First-principles data

We ran DFT (PBEsol) on Cu3PSe4 (space group Pmn21) (+2% uniaxial strain along [100]) and found that its calculated band gap is 0.0 eV. Experiment gives unstrained Cu3PSe4 (Pmn21) a band gap of 1.35 eV (optical band gap).
We ran DFT (PBEsol) on layered NbLiO$_{2}$ (uniaxially strained by +1.5% along [1-100]) and found that its electron band mass is 1.32 m₀.
When Zn$_{2}$AuLaSi (space group Imm2) is calculated with r2SCAN meta-GGA, the DOS within ~0.2 eV of E$_{F}$ is 0.334 states/eV per atom.
When In2SnTe (space group Pmn21) is calculated with DFT (PBEsol), the DOS within ~0.2 eV of E$_{F}$ is 0.096 states/eV per atom.
When V$_{2}$Ta$_{2}$NiCo$_{6}$ (space group P3m1) is calculated with HSEsol, the calculated band gap is 0.0 eV.
When Mg$_{2}$Hg$_{2}$S$_{3}$Te (space group Cm) is calculated with SevenNet-l3i5 (machine-learned potential), the compression modulus is 44 GPa.
We ran r2SCAN+D3(BJ) on C9H4Cl3IO (space group P-1) (at 6 GPa) and found that its calculated band gap is 3.2 eV.
We ran PET-OMat-S (machine-learned potential) on Al$_{2}$NiCo$_{2}$ (space group R3m) and found that its enthalpy of formation is -0.4 eV/atom.
When Al$_{3}$Ru (space group P6$_{3}$/mmc) is calculated with OFR2, the volume is 15 Å³ per atom.
We ran r2SCAN meta-GGA on BP (space group P63/mmc) (+1.5% biaxial strain in the (0001) plane, other dimensions held) and found that its calculated minimum vertical band gap is 1.101 eV. As measured, BP (F-43m) has a smallest direct gap of 4.25 eV (film, photo- and electroreflectance).
We ran DFT-LDA on Ir$_{2}$Co$_{4}$TaTi (space group Pmm2) (remark: doubtful) and found that its volume is 12 Å³ per atom.
When CrHfCN (space group Imma) is calculated with r2SCAN+rVV10, the DOS within ~0.4 eV of E$_{F}$ is 0.188 states/eV per atom, the spin polarization around the Fermi energy is 42.12 % and the largest local magnetic moment (spin contribution) is 2.509 Bohr magnetons.
We ran DFT (PBEsol) on NbMn$_{2}$B$_{4}$ (space group Immm) and found that its volume is 9 Å³ per atom.
We ran r2SCAN meta-GGA on Zn$_{4}$Hg$_{3}$CdSe$_{8}$ (space group P3m1) ((10-10) in-plane biaxial strain of +1.6%) and found that its c is 28.03 Å, its ρ is 6.336 g/cm3, its average nearest-neighbor distance is 2.539 Å, its shortest Hg nearest-neighbour distance is 2.649 Å, its maximum distance from Hg to its first-shell neighbors is 2.667 Å and its (10-10) out-of-plane strain is -1.594 %.
We ran PBEsol+DMFT on MnSr$_{3}$N$_{3}$ (space group P6$_{3}$/m) ((0001) in-plane biaxial strain of -1%) and found that its largest paramagnetic-state d-shell local moment at long times is 1.773 Bohr magnetons, its largest equal-time local magnetic moment of any d shell is 2.323 Bohr magnetons and its quasiparticle mass enhancement factor m*/m$_{b}$ is 3.218.
When Ta$_{3}$MnB$_{4}$ (space group Pmm2) (lattice parameters set to TiTa$_{3}$B$_{4}$ values) is calculated with r2SCAN meta-GGA, the average nearest-neighbor distance is 2.118 Å and the mean distance d$_{avg}$ of the 7 nearest atoms from the Mn site is 2.375 Å.
We ran DFT-LDA on Ba3CaTe4 (space group P4/mmm) and found that its orientationally averaged effective hole mass (harmonic average) is 0.328 m₀.
When PdCo3 (space group P63/mmc) (spins 120° order) is calculated with DFT-LDA, the calculated band gap is 0.0 eV.
When Sn$_{2}$Cu$_{2}$Ca (space group I4/mmm) is calculated with DFT (PBEsol), the softest optical mode frequency at q = 0 (negative if unstable) is -43.08 cm^-1.
We ran SCAN+rVV10 on ZnNaCsS$_{2}$ (space group C2/c) (uniaxially strained by +3% along [100]) and found that its calculated band gap is 3.0 eV.
When Ni$_{7}$Nb$_{6}$ μ phase is calculated with r2SCAN meta-GGA, the DOS within ~0.4 eV of E$_{F}$ is 1.065 states/eV per atom.
We ran DFT (PBEsol) on Zn$_{3}$Ir$_{2}$Y (space group P6/mmm) and found that its volume is 16 Å³ per atom.
We ran DFT (PBEsol) on Na4Ag2I5Cl (space group C2/m) and found that its electron band mass is 0.25 m₀.
When W3GaC2 (space group P63/mmc) (at 8 GPa) is calculated with MS2, the DOS within ~0.4 eV of E$_{F}$ is 0.593 states/eV per atom.